Computed values

[GGA-PBEsol] Ti₅MoSi₂ [P4̄m2, tetragonal]: volume = 15 Å³/atom
[PET-OMat-S (machine-learned potential)] PuRh₃ [Pm3̄m, cubic], +2.4% (111) biaxial strain (remark: without LO-TO splitting): top optical phonon = 165 cm-1
[r²SCAN] LaInHgS₃ [Cmcm, orthorhombic]: lattice constant a = 4.278 Å, lattice constant b = 14.79 Å, lattice constant c = 10.76 Å, density = 5.369 g/cm³, mean distance to the nearest neighbour = 2.591 Å, shortest distance from In to its first shell of neighbours = 2.768 Å
[GGA-PBEsol] UAsS [I4/mmm]: net moment = 0.7 μB/atom; vs observed: UAsS (P4/nmm): saturation moment per atom = 0.39 μB (4.2 K, spontaneous moment from easy-axis magnetisation)